At the r2SCAN meta-GGA level, Be4LiB3N6 (P-3m1) shows a calculated bandgap of 2.05 eV.
At the r2SCAN meta-GGA level, Cd5LiCsO6 (Cm) shows a magnetization M of 0.00 μB/atom.
At the r2SCAN+rVV10 level, ZnBi2PbTe5 (R3m) shows a calculated bandgap of 0.65 eV.
In the lab, Bi1.5In0.5Se3 (alloy, R-3m) shows a band gap of 0.6 eV (film, optical). At the r2SCAN+rVV10 level, InBi3Se6 (P2_1/m) shows a calculated bandgap of 1.02 eV.
According to r2SCAN+U, VMnCoO5 (C2/c) has an E_f of -1.99 eV/atom.
In experiments on V2O5 (Pmmn), the volume is 12.80 Å³/atom (292 K, diffraction). According to r2SCAN meta-GGA, V2O5 (Cc) has a V/N of 10.6 A^3/atom.
According to r2SCAN meta-GGA, TiTaCo4Al2 (R-3m) has a FM stabilisation energy with both spin configurations on a common structure of 53.2 meV per magnetic atom, a shift in FM stabilisation energy relative to antiparallel order for each 1% of volume expansion of -2.33 meV per magnetic atom, a relative volume difference between parallel and antiparallel spin alignments (parallel minus antiparallel) of -0.75 % and a ratio of magnetic moment magnitudes, parallel to antiparallel spin order of 0.95.
At the r2SCANh level, AlZnRhTi (F-43m) shows a magnetization M of 0.00 μB/atom.